{"formula": "intermetallic TiCu2Al", "sg": "Fm-3m, no. 225", "xc": "optB88-vdW", "remark": "without LO-TO splitting", "top zone-centre optical mode [cm-1]": 270}
{"formula": "ordered Sc0.5In0.5N", "sg": "R-3m, no. 166", "xc": "PET-OMAD-S (machine-learned potential)", "remark": "without LO-TO splitting", "top zone-centre optical mode [cm-1]": 570}
{"formula": "Cs3At2IBr3Cl3", "sg": "Cm, no. 8", "case": "on the lattice of Fr3At2IBr3Cl3", "xc": "DFT-r2SCAN", "remark": "without LO-TO splitting", "top zone-centre optical mode [cm-1]": 233}
{"formula": "intermetallic WRh4", "sg": "I4/m, no. 87", "xc": "DFT-r2SCAN", "remark": "without LO-TO splitting", "top zone-centre optical mode [cm-1]": 224}
{"formula": "ScSbSe", "sg": "P4/nmm, no. 129", "xc": "DFT (LDA)", "remark": "without LO-TO splitting", "top zone-centre optical mode [cm-1]": 263}
{"formula": "ordered CdS0.6Se0.4", "sg": "I-4m2, no. 119", "case": "+2% uniaxial strain along [001], other dimensions held", "xc": "DFT-PBEsol", "remark": "without LO-TO splitting", "top zone-centre optical mode [cm-1]": 274}
{"formula": "intermetallic Zr2AgAuZn2", "sg": "P-6m2, no. 187", "case": "at 2.5 GPa", "xc": "DFT-PBEsol", "remark": "without LO-TO splitting", "top zone-centre optical mode [cm-1]": 237}
{"formula": "InGa3P2As2", "sg": "R3m", "xc": "DFT-r2SCAN", "remark": "without LO-TO splitting", "top zone-centre optical mode [cm-1]": 365}
{"formula": "VCoSi (vanadium cobalt silicide)", "sg": "F-43m, no. 216", "xc": "DFT-PBEsol", "remark": "without LO-TO splitting", "top zone-centre optical mode [cm-1]": 373}
{"formula": "cubic thorium(IV) oxide", "case": "-1.5% uniaxial strain along [111]", "xc": "DFT-r2SCAN", "remark": "without LO-TO splitting", "top zone-centre optical mode [cm-1]": 458, "measured": "unstrained ThO2 (Fm-3m): highest zone-centre phonon 465.7 cm⁻¹ (Raman)"}
{"formula": "ordered Sc0.8In0.2N", "sg": "Immm, no. 71", "xc": "DFT-PBEsol", "remark": "without LO-TO splitting", "top zone-centre optical mode [cm-1]": 622}
{"formula": "In4GaP3Sb2", "sg": "R3m, no. 160", "xc": "MACE-MPA-0 (machine-learned potential)", "remark": "without LO-TO splitting", "top zone-centre optical mode [cm-1]": 312}
{"formula": "Ti4CP2N", "sg": "P-3m1, no. 164", "xc": "PET-OMAD-S (machine-learned potential)", "remark": "without LO-TO splitting", "top zone-centre optical mode [cm-1]": 604}
{"formula": "intermetallic Mg3RhCd2", "sg": "P4/mmm, no. 123", "xc": "DFT-PBEsol", "remark": "without LO-TO splitting", "top zone-centre optical mode [cm-1]": 337}
{"formula": "intermetallic CaAu2AgZn2", "sg": "P-3m1, no. 164", "xc": "BEEF-vdW", "remark": "without LO-TO splitting", "top zone-centre optical mode [cm-1]": 178}
{"formula": "ordered Ge0.5Si2.5C", "sg": "P3m1, no. 156", "xc": "DFT-r2SCAN", "remark": "without LO-TO splitting", "top zone-centre optical mode [cm-1]": 722}